Formula, Symmetry, System, lab value, Theory, Average volume per atom [Å³ per atom]
ordered Sn₀.₂₅Si₀.₇₅O₂, "C2/m, #12", -, -, DFT-PBEsol, 8.8
intermetallic Na₉Ga₄, "Cmcm, #63", -, -, DFT-PBEsol, 25.8
molybdenum monophosphide, "P6̄m2, #187", under 2.5 GPa pressure, MoP (P-6m2) at ambient pressure: volume = 14.35 Å³/atom (diffraction), MACE-MPA-0 (machine-learned potential), 14.0
PtCrSTe, R3m, -, -, rev-vdW-DF2, 22.0
HfZr2TiSe8, P-42m, -, -, DFT-PBE, 23.6
GeBiGaTe₄, "R3m, #160", under biaxial strain of -2% in the (0001) plane, -, rev-vdW-DF2, 29.1
InGaSe2, P-3m1, +2.4% biaxial strain in the (0001) plane, -, DFT (LDA), 26.4
C15 CaAl2, Fd-3m, -, volume = 21.49 Å³/atom (diffraction), DFT-PBEsol, 20.9
CoNiSi₄ (cobalt nickel silicide), "R3̄m, #166", under biaxial strain of -1.6% in the (0001) plane, -, DFT-PBE, 12.9
orthorhombic zinc silicon nitride, -, -, -, PET-MAD-S 1.6 (machine-learned potential), 10.3
In4Ga2PSb5, P3m1, -, -, PET-OMAD-S (machine-learned potential), 30.9
Sr2NbTiO6, P4/mmm, -, -, SevenNet-l3i5 (machine-learned potential), 13.0
Ga2TeSe, R3m, -, -, MACE-MPA-0+D3(BJ) (machine-learned potential), 27.0
InGa₂BSb₄, "P3m1, #156", -, -, DFT-r2SCAN, 27.6
TaMoS2Se2, P-6m2, -, -, PBE+D3(BJ), 19.2
gallium monosulfide, "Fm3̄m, #225", -, GaS (P63/mmc): volume = 21.57 Å³/atom (diffraction), DFT (LDA), 16.8